Calculated properties

According to HSE06, lanthanum tungsten nitride (LaWN3) (space group Pca21, no. 29) has a calculated smallest direct gap of 1.71 eV, a calculated Eg^SOC of 1.71 eV, a volumetric mass density of 9.46 g/cm3 and a signed distance to the hull of all other phases (positive above) of -53 meV atom⁻¹. Measurements on LaWN3 (R3c) find a smallest direct gap of 2.2 eV (powder) and a band gap of 1.2 eV (powder). According to r2SCAN, cadmium silicon phosphide (CdSiP2) (space group I-42d, no. 122) has a calculated smallest direct gap of 1.60 eV and a calculated Eg^SOC of 1.60 eV. Measurements on it find a smallest direct gap of 2.71 eV (300 K, reflectance spectra) and a band gap of 2.2 eV (chalcopyrite, 298 K).